tetragonal HfO2 (at 8 GPa) was studied in DFT (r2SCAN), where its static permittivity equals 45.8. In experiments on HfO2 (phase not stated) at ambient pressure, the static permittivity is 24.
Within PET-OMat-S (machine-learned potential), WNbSi4 (Amm2, #38) (+2.25% biaxial strain in the (010) plane) is found to have a volume of 14.8 Å³ per atom.
Co4NbTa (P-3m1, #164) was studied in WC, where its net moment equals 0.33 μB per atom.
Within DFT (PBEsol), TaTiBa2O6 (P4/mmm, #123) (at 12 GPa) is found to have a lattice constant a of 3.955 Å, a lattice constant c of 7.899 Å, a density of 8.057 g/cm³ and a mean distance to the nearest neighbour of 2.125 Å.
Within DFT-LDA, Pt2SSe2Te (P3m1, #156) is found to have a density of states within about 0.2 eV of the Fermi level of 0.535 states/eV per atom.
Within PET-OMat-S (machine-learned potential), Ga6N5P (P3m1) is found to have a shear modulus (Hill average) of 81.92 GPa, a Young's modulus (Hill average) of 204.4 GPa, an elastic constant C11 of 240.9 GPa, an elastic constant C12 of 81.34 GPa, an elastic constant C13 of 69.15 GPa and an elastic constant C33 of 297.2 GPa.
B19 WIr (Pmma) was studied in DFT (r2SCAN), where its density of states within about 0.2 eV of the Fermi level equals 0.584 states/eV per atom and its mean Fermi velocity equals 6.091 10⁵ m/s.
Within DFT (PBE), Sn2AlAgNa4 (C2/m, #12) (remark: doubtful: it includes the strain energy of another functional's geometry) is found to have an energy of formation of -0.14 eV per atom.
AlGa4P5 (I-4, #82) was studied in DFT (PBEsol), where its volume equals 20.2 Å³ per atom.
Sr2HgB2O6 (R-3m) (-1% biaxial strain in the (0001) plane) was studied in WC, where its theoretical smallest direct gap equals 1.431 eV.
Within mBJ+SOC, Ge2SSe (R-3m, #166) is found to have a theoretical band gap of 0.00 eV. When Ge2SSe (alloy, Pnma) is measured, the band gap is 1.38 eV (polarised absorption and photoreflectance).
Within WC, Al2GaScN4 (P3m1, #156) is found to have a theoretical smallest direct gap of 2.727 eV.
Al2Ga3In3As8 (P3m1, #156) (+2.4% biaxial strain in the (0001) plane) was studied in GFN1-xTB (tight binding), where its energy relative to the unstrained cell equals 9.221 meV/atom and its mean in-plane stress, positive in tension equals 2.458 GPa.
Within DFT (PBEsol), GaCuSSe (Cc, #9) (at 8 GPa) is found to have a theoretical band gap of 0.90 eV. When GaCuSSe (I-42d) at ambient pressure is measured, the optical gap is 1.92 eV (temperature not clearly stated, probably 77 K, absorption).
Within optB86b-vdW, Al3ScO6 (Cm, #8) (remark: doubtful: it includes the strain energy of another functional's geometry) is found to have an energy of formation of -3.30 eV per atom.
Within DFT (PBE), MgH4As2O8 (P-1, #2) (remark: doubtful) is found to have a hole mass (harmonic mean over directions) of 4.243 m_e.
Ge3Hf3N8 (Cc, #9) was studied in DFT (PBE), where its mean distance from the Hf site to its 4 nearest neighbours equals 2.055 Å.
AuNaH2O2 (Pm, #6) was studied in DFT (PBEsol), where its density of states within about 0.2 eV of the Fermi level equals 0.112 states/eV per atom.
Within DFT (PBEsol), a 2D sheet of VScTe10 is found to have a theoretical band gap of 0.00 eV.
HgS (P63mc, #186) (+0.75% biaxial strain in the (0001) plane) was studied in DFT (PBEsol), where its lowest optical phonon at the zone centre (negative if imaginary) equals 23.04 cm⁻¹.
Within WC, SnZnPAs (R3m, #160) (remark: doubtful: it includes the strain energy of another functional's geometry) is found to have an energy of formation of -0.10 eV per atom.
Li2MgCd (Fm-3m) was studied in PET-MAD-S 1.6 (machine-learned potential) (remark: without LO-TO splitting), where its top optical phonon equals 349 cm⁻¹.
Within PET-MAD-S 1.6 (machine-learned potential), Cd4S2SeTe (P3m1, #156) is found to have an energy of formation of -0.72 eV per atom.
Within DFT (r2SCAN), Sn2Cu3Ag3 (Pmm2, #25) (+1% biaxial strain in the (001) plane) (remark: doubtful) is found to have an energy relative to the unstrained cell of 0.881 meV/atom.